{"formula": "NaTl2MoF6", "sg": "Fm-3m", "xc": "r2SCAN+U", "B0 [GPa]": 50}
{"formula": "Zn3Al2S6", "sg": "R3", "xc": "r²SCAN", "G [GPa]": 30, "modulus of elasticity [GPa]": 76}
{"formula": "alpha-Ta5Si3", "sg": "I4/mcm", "xc": "r²SCAN", "average volume per atom [Å3/atom]": 15.8, "experiment": "volume = 15.76 Å³/atom (diffraction)"}
{"formula": "CaYSi2", "sg": "Amm2", "xc": "r²SCAN", "width of the photon-energy range with indefinite permittivity [eV]": 0.00, "chroma C*": 2, "CIELAB lightness": 69, "a* value": 0.00, "yellowness (b*)": -2, "minimum ħω_p over polarizations [eV]": 1.55}
{"formula": "ReAlGe", "sg": "P4/nmm", "xc": "r²SCAN", "average volume per atom [Å3/atom]": 14.3}
{"formula": "Na2HgGeTe4", "sg": "I-4", "xc": "r²SCAN", "heat of formation [eV per atom]": -0.50}
{"formula": "Ba2CaCoCr2F14", "sg": "C2/c", "xc": "Boltzmann equation in r2SCAN+U", "coherence fraction κC/κL at 300 K (r2SCAN+U, BTE) [%]": 36.57, "mode-averaged phonon linewidth normalized by frequency at 300 K in r2SCAN with a Hubbard U correction [%]": 4.0}
{"formula": "Sc4Mg3Zn", "sg": "P4/mmm", "xc": "r²SCAN", "theoretical density [g/cm³]": 3.00, "energy relative to competing phases [meV per atom]": 10, "cohesive energy of the solid [eV per atom]": 2.96, "Fermi-level density of states [per eV per atom]": 0.83}
{"formula": "HfZnGa", "sg": "P-6m2", "case": "gap: HSE06, wavelength: 365, period: 100, width: 30, height: 150", "xc": "Meep, on PBEsol", "wire grid polarizer contrast ratio at 365 nm [dB]": 44.3, "pass-axis transmittance of the wire grid at 365 nm [%]": 62}
{"formula": "KSn4Te5(001)", "sg": "C2/m", "xc": "r2SCAN+rVV10", "E_surf [J/m2]": 0.34}
{"formula": "Cu3MgV4O14", "sg": "P1", "case": "temperature: 300", "xc": "PBEsol", "relative contribution of four-phonon processes to the scattering of heat-carrying modes at 300 K, from the Boltzmann transport equation with the PBEsol functional [%]": 30.6, "phonon mean free path at 50% cumulative lattice thermal conductivity at 300 K (BTE, PBEsol) [nm]": 8.0}
{"formula": "SrMg4Ga2(131)", "sg": "Cmmm", "xc": "r²SCAN", "WF [eV]": 3.71}